DFT results

formula  symmetry  case  theory  remark  result  experimental value
BaTiO3  Amm2, #38  -  LDA  -  mean electronic relative permittivity 6.133; long-wavelength refractive index (mean over directions) 2.477  refractive index 2.395 (orthorhombic, at 589 nm, least principal value); BaTiO3 (tetragonal perovskite, P4mm): electronic permittivity 5.3 (single crystal, ellipsometry)
V5MoN6  P-6m2, #187  -  SCAN  -  density of states within about 0.4 eV of the Fermi level 0.217 states/eV per atom  -
GdLaCu4Sn4  P4mm, #99  -  PBE+U  -  calculated gap between filled and empty bands at the mesh's k-points, which can be wider than the band gap (0 if under 0.1 eV) 0.00 eV  -
B3 AlP  -  -  GW (G₀W₀@PBE)  -  calculated smallest direct gap 4.197 eV  smallest direct gap 3.62 eV (experimental value from Madelung's handbook)
Cu4In3GaO8  P-3m1  +0.75% biaxial strain in the (0001) plane  MACE-MPA-0 (machine-learned potential)  -  volume 13.8 Å³ per atom  -
Mg2TiSnO6  R3, #146  biaxially strained by -3.6% in the (10-10) plane  PBEsol  -  lattice constant c 13.46 Å; density 5.009 g/cm³; mean distance to the nearest neighbour 1.941 Å; shortest distance from Sn to its first shell of neighbours 1.983 Å; longest distance from Sn to its first shell of neighbours 2.186 Å; strain normal to the (10-10) plane 2.998 %  -
Zn6S4SeTe  P3m1, #156  -  PBEsol  -  bulk modulus 69 GPa  -
RbNiCl3  P6_3/mmc, #194  biaxially strained by -1% in the (0001) plane  HSE06  -  calculated band gap 3.94 eV  -
Cr2Se3  R-3, #148  under uniaxial strain of +0.75% in the [0001] direction  LDA  -  net moment 0.00 μB per atom  -
AuNiSn2  P-6m2  -  LDA  -  density of states within about 0.2 eV of the Fermi level 0.430 states/eV per atom  -
Ba2Fe2OS2F2  I4/mmm, #139  under uniaxial strain of -3.6% in the [001] direction  PBE  -  net moment 0.87 μB per atom  -
ordered Si1.5Ge0.5C  Cm, #8  -  PBEsol  -  volume 13.8 Å³ per atom  -
ZrMoN2  P4/mmm  -  MACE-MPA-0 (machine-learned potential)  without LO-TO splitting  top optical phonon 419 cm⁻¹  -
Ba4GeSeTe4  R3m, #160  -  PBEsol  -  volume 37.5 Å³ per atom  -
ordered W0.5Mo0.5Te2  P2_1/m, #11  -  PET-OMat-S (machine-learned potential)  doubtful: it includes the strain energy of another functional's geometry  energy of formation -0.15 eV per atom  -
ordered Si0.5Ge0.25Sn0.25  P3m1, #156  under uniaxial strain of +1.5% in the [11-20] direction  PET-OMat-S (machine-learned potential)  -  volume 25.0 Å³ per atom  -